According to PBE+D3(BJ), monoclinic ScNbCl<sub>8</sub> [P2, No. 3] (remark: without LO-TO splitting) has a highest-frequency Γ mode without LO–TO splitting of 411 cm⁻¹.
At the DFT-PBE level, hexagonal TaSiC<sub>2</sub> [P6<sub>3</sub>mc, No. 186] shows a mass density of 7.742 g cm⁻³, a mean nearest-neighbour (NN) spacing of 1.973 Å, an a-axis length of 3.229 Å and an average distance from the Ta site to its 4 nearest neighbors of 2.089 Å.
According to DFT-PBEsol, YCd3 [Fm-3m] (at 3 GPa) has an atomic volume of 20.9 Å³ per atom. Measurements on YCd3 (Fm-3m) at ambient pressure find a volume of 25.45 Å³/atom (diffraction).
At the DFT (LDA) level, L10 NiCu [P4/mmm, No. 123] shows an atomic volume of 10.4 Å³ per atom.